{"compound": "Cu₃In₈Ir", "space_group": "Pm-3m", "system": "P = 3 GPa", "method": "HSE06 hybrid DFT", "calculated band gap [eV]": 0.0}
{"compound": "ordered GaSe₀.₅S₀.₅", "space_group": "P2/m", "system": "uniaxially strained by -0.5% along [010]", "method": "optB86b-vdW", "calculated band gap [eV]": 1.3}
{"compound": "ordered Mg₀.₇₅Cd₀.₂₅O", "space_group": "Cmmm", "method": "DFT (PBEsol)", "calculated band gap [eV]": 2.3}
{"compound": "ordered In₀.₂₅Ga₀.₇₅As₀.₅Sb₀.₅", "space_group": "Pmm2", "method": "DFT-LDA", "calculated band gap [eV]": 0.0}
{"compound": "Co₂Si₂Zr", "space_group": "I4/mmm", "system": "-3% axial strain along [100] at fixed cross-section", "method": "r2SCAN meta-GGA", "calculated band gap [eV]": 0.0}
{"compound": "strontium monoaluminate", "space_group": "P2₁", "system": "-1% (100) biaxial strain", "method": "DFT-LDA", "calculated band gap [eV]": 4.2, "measured": "unstrained SrAl2O4 (P21): optical gap = 6.5 eV (onset of fundamental absorption in VUV spectra)"}
{"compound": "ordered Al₀.₅Ga₀.₅NbO₄", "space_group": "Cm", "system": "+1% axial strain along [001] at fixed cross-section", "method": "HSE06 hybrid DFT", "calculated band gap [eV]": 5.0}
{"compound": "CsOsBr6", "space_group": "R-3m", "system": "at 1 GPa", "method": "N12-SX", "calculated band gap [eV]": 1.1}
{"compound": "chalcopyrite copper gallium ditelluride", "space_group": "I-42d", "system": "uniaxially strained by +1.5% along [100]", "method": "PBE0", "calculated band gap [eV]": 1.9, "measured": "unstrained CuGaTe2 (chalcopyrite, I-42d): band gap = 1.23 eV"}
{"compound": "BiPdSn", "space_group": "R3m", "method": "r2SCAN meta-GGA", "calculated band gap [eV]": 0.0}
{"compound": "GeSb₂Zr₆", "space_group": "P-62c", "method": "DFT-LDA", "calculated band gap [eV]": 0.0}
{"compound": "Pd₃Ti", "space_group": "Pmmn", "method": "LAK", "calculated band gap [eV]": 0.0}
{"compound": "HgNaSe", "space_group": "C2/m", "method": "WC", "calculated band gap [eV]": 1.2}
{"compound": "Li₅PSe", "space_group": "P4/mmm", "method": "HSE12", "calculated band gap [eV]": 2.2}
{"compound": "O₃SnTi", "space_group": "Amm2", "method": "HSE06 hybrid DFT", "calculated band gap [eV]": 2.3, "measured": "O3SnTi (R-3): band gap = 1.82 eV (powder, diffuse reflectance)"}
{"compound": "C₇H₅P", "space_group": "Pc", "method": "HISS", "calculated band gap [eV]": 4.0}
{"compound": "OTa₆", "space_group": "C2/m", "system": "P = 3 GPa", "method": "HSE06 hybrid DFT", "calculated band gap [eV]": 0.0}
{"compound": "Al₅Rh₄Ti", "space_group": "P4/mmm", "method": "DFT-LDA", "calculated band gap [eV]": 0.0}
{"compound": "NaPdSb", "space_group": "P63/mmc", "method": "HSE06 hybrid DFT", "calculated band gap [eV]": 0.0}
{"compound": "ordered Mg₀.₂₅Cd₀.₅Hg₀.₂₅S", "space_group": "I-42m", "method": "HSE06 hybrid DFT", "calculated band gap [eV]": 2.2}
{"compound": "InPt₂Pu₂", "space_group": "P4/mbm", "method": "HSE06 hybrid DFT", "remark": "not the ground state", "calculated band gap [eV]": 0.0}
{"compound": "cubic antiperovskite Ca3GeO", "space_group": "Pm-3m", "system": "+3% biaxial strain in the (001) plane", "method": "HSE12s", "calculated band gap [eV]": 0.2, "measured": "unstrained Ca3GeO (Imma): band gap = 0.8 eV (powder, diffuse reflectance)"}
{"compound": "SnTe₅Zn₄", "space_group": "Imm2", "method": "HSE06 hybrid DFT", "calculated band gap [eV]": 1.4}
{"compound": "AgCu₃Ru₂", "space_group": "Amm2", "system": "+3% axial strain along [001] at fixed cross-section", "method": "AM05", "calculated band gap [eV]": 0.0}
{"compound": "Ag₆Au₂Bi", "space_group": "Immm", "system": "P = 6 GPa", "method": "HSE06 hybrid DFT", "calculated band gap [eV]": 0.0}
{"compound": "ordered CsSrP₀.₅As₀.₅", "space_group": "P4mm", "system": "-0.75% (001) biaxial strain", "method": "r2SCAN meta-GGA", "calculated band gap [eV]": 1.6}
{"compound": "weberite-type Gd₃NbO₇", "space_group": "C222₁", "system": "+3% [010]/[100] shear strain", "method": "HSE06 hybrid DFT", "calculated band gap [eV]": 4.2}
{"compound": "Al₄CN₂Se", "space_group": "I-42m", "method": "B3LYP", "calculated band gap [eV]": 2.0}
{"compound": "CH₃N₃O₂S", "space_group": "P-1", "system": "uniaxially strained by +1% along [001]", "method": "HSE06+D3", "calculated band gap [eV]": 5.8}
{"compound": "C₃H₆N₈", "space_group": "P-1", "system": "P = 0.5 GPa", "method": "rVV10", "calculated band gap [eV]": 3.8}
{"compound": "CoSi₂Ta₅", "space_group": "P-4m2", "method": "MS0", "calculated band gap [eV]": 0.0}
{"compound": "rhombohedral double perovskite Ba₂BiO₆Ta", "system": "uniaxially strained by -0.8% along [11-20]", "method": "HSE06@PBE", "remark": "doubtful: the cells may differ in a second way, such as a distortion that only some of them made, so their differences needn't come from the stated change", "calculated band gap [eV]": 3.6, "measured": "Ba2BiO6Ta (R-3): band gap = 3.2 eV (film, 40 nm, optical absorption)"}